{"formula": "Co3 Ga1", "sg": "Pm-3m", "case": "biaxial ε∥ = +1%, (001) plane", "xc": "OFR2", "volume [Å³ per atom]": 11.1}
{"formula": "C3H3BrO2", "sg": "Cmc21", "case": "at 3 GPa", "xc": "PBEsol+D4", "volume [Å³ per atom]": 9.9, "measured": "C3H3BrO2 (Cmc21) at ambient pressure: volume 12.60 Å³/atom (291 K, diffraction)"}
{"formula": "As2 Cs1 Li4 Rb1", "sg": "Pmm2", "xc": "SG4", "volume [Å³ per atom]": 25.4}
{"formula": "Al2STe2", "sg": "Imm2", "xc": "TPSS", "volume [Å³ per atom]": 30.1}
{"formula": "Fe3Ni", "sg": "R-3m", "xc": "MS0", "volume [Å³ per atom]": 11.3}
{"formula": "Au1 Ni2 Sn4", "sg": "R-3m", "case": "biaxial ε∥ = +3.6%, (11-20) plane", "xc": "GGA-PBEsol", "volume [Å³ per atom]": 20.1}
{"formula": "Ge1 O3 Zr1", "sg": "Pm-3m", "xc": "r²SCAN", "volume [Å³ per atom]": 13.9}
{"formula": "Pt3 Ta1", "sg": "Pm-3m", "case": "biaxial ε∥ = -1%, (110) plane", "xc": "EAM (force field)", "volume [Å³ per atom]": 15.8, "measured": "unstrained Pt3 Ta1 (Pmmn): volume 15.39 Å³/atom (diffraction)"}